Calculated properties

Task: estimate the DFT (r2SCAN) result for the (110) surface of BSbO4 (I41/amd) (6.7 Å film).
Answer: calculated E_gap 2.1 eV

Task: estimate the DFT-PBEsol result for 2H-aluminum phosphide.
Answer: calculated E_gap 1.8 eV
In the lab, AlP (zincblende, F-43m) shows a band gap of 2.4 eV (indirect).

Q: What does PBE+D3(BJ) give for a 2D form of ordered W0.75Mo0.25S2 (Cm, #8) (2-layer-thick film)?
A: The calculated E_gap is 1.3 eV.
In experiments on W0.75Mo0.25S2 (alloy, P63/mmc), the band gap is 2.27 eV (1 layer, 300 K, scanning tunnelling spectroscopy).

Task: estimate the HSEsol result for a sheet of β-InSe (P63/mmc) (1 layer).
Answer: calculated E_gap 2.4 eV
Experimentally, bulk InSe (P63/mmc) has a band gap of 1.34 eV (12 K, photoluminescence).

Task: estimate the DFT-PBEsol result for cubic cesium lead chloride (Pm-3m, #221).
Answer: calculated E_gap 1.7 eV

Task: estimate the hybrid DFT (HSE06) result for a (100) slab of In3P2Sb (I-4m2, #119) (d_slab = 8.6 Å).
Answer: calculated E_gap 1.4 eV

Q: What does PBE+D3(BJ) give for a sheet of HfZrSe2Te2 (Pm) (1 layer)?
A: The calculated E_gap is 0.0 eV.

Task: estimate the hybrid DFT (HSE06) result for a 2D form of 1T-hafnium diselenide (P-3m1, #164) (4-layer-thick film).
Answer: calculated E_gap 1.0 eV
As measured, bulk HfSe2 (P-3m1) has a band gap of 1.1 eV.

Q: What does DFT-PBEsol give for a (001) slab of low cristobalite (silica) (d_slab = 5.3 Å)?
A: The calculated E_gap is 3.4 eV.
In experiments on bulk SiO2 (hexagonal, P3121), the band gap is 8.9 eV (direct).

Task: estimate the HSE06@PBE result for a 2D form of ordered InTe0.5Se0.5 (R3m, #160) (2-layer-thick film).
Answer: calculated E_gap 1.3 eV

Task: estimate the DFT-PBE result for a (0001) slab of CO2 (carbon dioxide) (P3121, #152) (d_slab = 6.1 Å).
Answer: calculated E_gap 5.1 eV

Task: estimate the HSE06@PBE result for γ-TaNO.
Answer: calculated E_gap 3.6 eV
Experimentally, TaNO (C2/m) has an optical gap of 2.15 eV (roughly, at an unstated temperature).

Q: What does DFT (LDA) give for a sheet of WSeTe (P-3m1) (2 layers)?
A: The calculated E_gap is 0.8 eV.

Task: estimate the PBE+D3 result for a (001)-oriented film of RbF (rubidium fluoride) (~11 Å thick, outermost Rb replaced by K).
Answer: calculated E_gap 5.1 eV

Q: What does DFT-PBE give for a (11-20) slab of MoTiC2 (P-6m2, #187) (d_slab = 5.4 Å)?
A: The calculated E_gap is 0.0 eV.

Task: estimate the optB88-vdW result for a (110) slab of PtNiGeSi (P4mm, #99) (d_slab = 9.4 Å).
Answer: calculated E_gap 0.0 eV